Simulation summary

Crystal & Symmetry & Case & Theory & Width of each of Ce³⁺'s two emission bands at 300 K [meV] \\
\hline
MgBaPF & P4/nmm & - & a calculation of Ce³⁺'s light (r2SCAN+U ΔSCF and a learned potential's force constants) & 191 \\
potassium calcium iodide & Cmcm & - & a calculation of Ce³⁺'s light (PBEsol ΔSCF and a learned potential's force constants) & 155 \\
YAG (Y3Al5O12) & Ia-3d & - & a calculation of Ce³⁺'s light (r2SCAN+U ΔSCF and a learned potential's force constants) & 263 \\
Y2Si4CN6 & P21/c & site: Y1 & a calculation of Ce³⁺'s light (r2SCAN+U ΔSCF and a learned potential's force constants) & 322 \\